[PBEsol] Ca2PbZrO6 (calcium lead zirconium oxide) (Fm-3m), at the lattice parameters of Sr2PbZrO6: lowest q = 0 optical phonon frequency ν_opt (minus sign if imaginary) = -228.6 cm-1
[r2SCAN+rVV10] HfTlAlBi2 intermetallic (P-4m2): density of electronic states g(E) within roughly 0.2 eV on either side of the Fermi level = 0.626 states/eV per atom
[PET-OMat-S (machine-learned potential)] Co2NiSi6 (cobalt nickel silicide) (I4/mmm), +2.4% (001) biaxial strain: average volume per atom = 13.2 Å³ per atom
[PBE] Pb3SnS2Se2 (Pmmm), uniaxial strain ∥ [100]: -3%, transverse dimensions constant: E_strained − E_unstrained = 7.279 meV per atom, applied uniaxial stress (σ > 0 for tension) = -2.792 GPa
[PBEsol] CeSb (cerium antimonide) (Fm-3m), +1% (001) biaxial strain: net magnetic moment μ = 0.39 Bohr magnetons per atom [experimental value: unstrained CeSb (field-aligned paramagnetic phase above the 1/3 plateau, Fm-3m): saturation moment per atom 1 μB (single crystal, SQUID magnetometry)]
[PBE] Ga5AlP4As2 (P3m1), ε_[11-20] = +1.6%, uniaxial: hole effective mass (harmonic mean over directions) = 0.162 m_e, E_strained − E_unstrained = 1.801 meV per atom, applied uniaxial stress (σ > 0 for tension) = 1.692 GPa
[rigid-ion Morse (force field)] theta-Al2O3 (C2/m), -3% biaxial strain in the (001) plane: average volume per atom = 8.6 Å³ per atom [experimental value: unstrained Al2O3 (C2/m): volume 9.37 Å³/atom (diffraction)]
[PBE] CuZnSn2O6 (copper zinc tin oxide) (R3), at a pressure of 8 GPa: volume change = -4.892 %
[revPBE] MnZn (Pm-3m), on the lattice of AgZn: density of electronic states g(E) within roughly 0.2 eV on either side of the Fermi level = 0.675 states/eV per atom, Fermi velocity averaged over the Fermi surface = 4.717 10⁵ m/s, DOS spin polarization near E_F = -50.25 %, largest single-site spin moment (m_max) = 3.834 μB [experimental value: unstrained Mn0.50Zn0.50 (alloy, β1, CsCl type, Pm-3m): ordered moment 3.4 μB (for Mn, canted, total Mn moment, neutron diffraction)]
[PW91] Fe6CoNi intermetallic (Amm2): density of electronic states g(E) within roughly 0.2 eV on either side of the Fermi level = 0.915 states/eV per atom, DOS spin polarization near E_F = -42.08 %, largest single-site spin moment (m_max) = 2.635 μB
[rev-vdW-DF2] BaSnO2 (P4/nmm): lowest q = 0 optical phonon frequency ν_opt (minus sign if imaginary) = -150.4 cm-1
[r2SCAN] L12 MnZn3, spin polarisation off (remark: doubtful: it includes the strain energy of another functional's geometry): E − E_FM (FM-initialized reference) = 1185 meV per Mn atom
[PBE] In3GaN4 (Pm), -1% biaxial strain in the (001) plane: average volume per atom = 14.8 Å³ per atom
[PBE] Nb2Co3Ag intermetallic (R-3m), ε_[1-100] = -1%, uniaxial: average transverse strain = 0.363 %
[r2SCAN+rVV10] W2S3Se (P-3m1), +2.4% (0001) biaxial strain (remark: without LO-TO splitting): maximum zone-center phonon frequency (no LO-TO splitting) = 423 cm-1
[r2SCAN] Pd2BiSb (palladium bismuth antimonide) (P-6m2): average volume per atom = 21.7 Å³ per atom
[AM05] InAlO3 (R3m), -3% biaxial strain in the (11-20) plane: average volume per atom = 10.8 Å³ per atom
[PET-OMAD-S (machine-learned potential)] TiSiC2 (R3m): modulus of rigidity (Hill average) = 69.55 GPa, Hill Young's modulus E_H = 184.8 GPa, c11 = 319.5 GPa, c12 = 105.4 GPa, c13 = 105.4 GPa, c33 = 346.2 GPa
[r2SCAN] tetragonal GeO2: average volume per atom = 9.3 Å³ per atom [experimental value: volume 9.23 Å³/atom (diffraction)]
[LDA] Cd2SeTe (P3m1), at a pressure of 2 GPa: lowest q = 0 optical phonon frequency ν_opt (minus sign if imaginary) = 20.78 cm-1
[r2SCAN] Ir3Ge7-type Mo3Sb7, uniaxial strain ∥ [111]: +1.5%, transverse dimensions constant: ⟨d_NN⟩ = 2.817 angstrom, minimum first-shell distance around Sb = 2.802 angstrom, maximum first-shell bond length around antimony = 3.116 angstrom
[non-SCC DFTB (tight binding)] SiO2 (Pccn), (100)-plane biaxial strain: +3%, cell clamped out of plane: E_strained − E_unstrained = 21.43 meV per atom, average in-plane stress (tensile positive) = 8.425 GPa
[PBE] InNb2AsS4 (P-3m1): a = 3.309 angstrom, c = 17.16 angstrom, calculated density = 5.142 g cm⁻³, ⟨d_NN⟩ = 2.534 angstrom
[r2SCAN] ReCl6 (rhenium chloride) (R-3): net magnetic moment μ = 0.14 Bohr magnetons per atom